DFT results

Mo3Co2Ni (P-6m2) (lattice parameters set to Mo3Ru2Ni values) was studied in PBEsol+SOC (remark: doubtful), where its magnetic moment per atom equals 0.21 μ_B/atom.
Within AM05, YCu2Sn (Fm-3m) is found to have a ΔEf of -0.39 eV per atom.
SnPbGe3Si3 (Pm) (-0.8% biaxial strain in the (001) plane) was studied in SevenNet-0 (machine-learned potential), where its E_strained − E_unstrained equals 0.685 meV/atom and its average in-plane normal stress (+ tensile, − compressive) equals -0.535 GPa.
In experiments on S (Fddd) at ambient pressure, the volume is 25.76 Å³/atom (298 K, diffraction). S (Cmme) (at 2 GPa) was studied in r²SCAN+D3(BJ), where its V/N equals 21.9 Å^3/atom.
Within HSE06, PbBi2HfO6 (R3) is found to have a ΔEf of -1.74 eV per atom.
Within r²SCAN+rVV10, Sn2HfS2Se4 (P3m1) is found to have a ΔEf of -0.89 eV per atom.
Within HSE06, Pb3CdSnS5 (R3m) (remark: without LO-TO splitting) is found to have a highest Γ-point phonon frequency of 247 cm⁻¹.
TaSe2H (R3m) (lattice parameters set to TaS2H values) was studied in SOGGA11-X, where its theoretical energy band gap equals 3.47 eV.
Cd2GaBiO6 (R3) was studied in MACE-MPA-0 (machine-learned potential), where its bulk modulus B0 equals 137 GPa.
Within WC, SrAg2Zn2 (I4/mmm) is found to have a V/N of 21.0 Å^3/atom.
CaHfV2O8 (I-4m2) was studied in r²SCAN+D3(BJ), where its CBM effective mass equals 0.99 m₀.
Co3Si (P63/mmc) (uniaxial strain ε = -2.4% along [0001]) was studied in PBEsol (remark: without LO-TO splitting), where its highest Γ-point phonon frequency equals 408 cm⁻¹.